Computed values

With mBJ, we obtain for GaAs [P3m1] a calculated largest eigenvalue gap in the neighborhood of the Fermi level of 1.151 eV and a calculated energy gap between occupied and unoccupied states of 1.151 eV. Measurements on GaAs (zincblende, F-43m) find a band gap of 1.42 eV (297 K, earlier measurement quoted from literature).
Calculations on a neutral Ru-on-Pt antisite in Ru2Pt [R32] (24-atom cell, Pt-rich) with MS2 (remark: doubtful: it includes the strain energy of another functional's geometry) yield an energy of formation of -0.32 eV.
With DFT-LDA, we obtain for a nanosheet of GeBi2Se2Te2 [R3m] (thickness 1 layer) (remark: doubtful) an ionization potential of 6.02 eV.
Calculations on a nanosheet of Ta2Sn4S10TeSe with r2SCAN meta-GGA (remark: doubtful) yield a WF of 5.64 eV.
Calculations on a neutral vacancy on the O sublattice (site 2 of 2) in In2GaAlO6 [R3] (vs. pure elements, 40 atoms/cell) with WC (remark: doubtful: it includes the strain energy of another functional's geometry) yield an energy of formation of 4.57 eV.
Calculations on In incorporated on the Mo sublattice in TiMoN2 [P6_3/mmc] (1 in every 8 substituted) with r2SCAN+SOC yield a DOS within ~0.4 eV of EF of 0.518 states/eV per atom.
With PBEsol+D3, we obtain for an InGaP2(11-20) slab [P3m1] (t_film = 10.0 Å) an ionization potential of 5.32 eV.
With PET-OMat-S (machine-learned potential), we obtain for CoPd3 [Pm-3m] a volume per atom of 14.4 Å^3/atom.
With r2SCAN meta-GGA, we obtain for Ir4Ni4Ge3Si5 [Pm] an E_form of -0.50 eV atom⁻¹.
Calculations on neutral antisite Te on the Se sublattice (site 1 of 2) in Mo2SSe2Te [P3m1] (24-atom supercell) with HSE06@PBE yield a calculated largest eigenvalue gap in the neighborhood of the Fermi level of 0.969 eV and a calculated energy gap between occupied and unoccupied states of 0.969 eV.
With r2SCAN meta-GGA, we obtain for an Ag4WO4(110) slab [I4/mmm] (t_film = 9.9 Å) an ionization potential of 4.91 eV.
Calculations on the (001) surface of PtPdZn2 [Cmcm] (8.1 Å film) with DFT (PBEsol) yield a WF of 4.67 eV.
Calculations on Sn2Pb3Si3 [P3m1] with r2SCAN+D3(BJ) yield a DOS within ~0.4 eV of EF of 0.127 states/eV per atom.
Calculations on Ni3PdSi4 [Pm] with DFT-LDA (remark: doubtful: it includes the strain energy of another functional's geometry) yield an E_form of -0.58 eV atom⁻¹.
With DFT (PBEsol), we obtain for a hcp silver(11-20) slab [P6_3/mmc] (t_film = 4.3 Å) an average distance from each atom to its closest neighbor of 2.771 Å, a slab thickness between the outermost nuclei of 2.748 Å and a minimum interatomic distance of 2.748 Å.
With DFT (PBE), we obtain for Bi incorporated on the Ge sublattice in HfGeO4 (hafnium germanate) [I4_1/a] (1 in every 4 substituted) a M_tot per cell of 0.958 Bohr magnetons and a largest local magnetic moment (spin contribution) of 0.145 Bohr magnetons.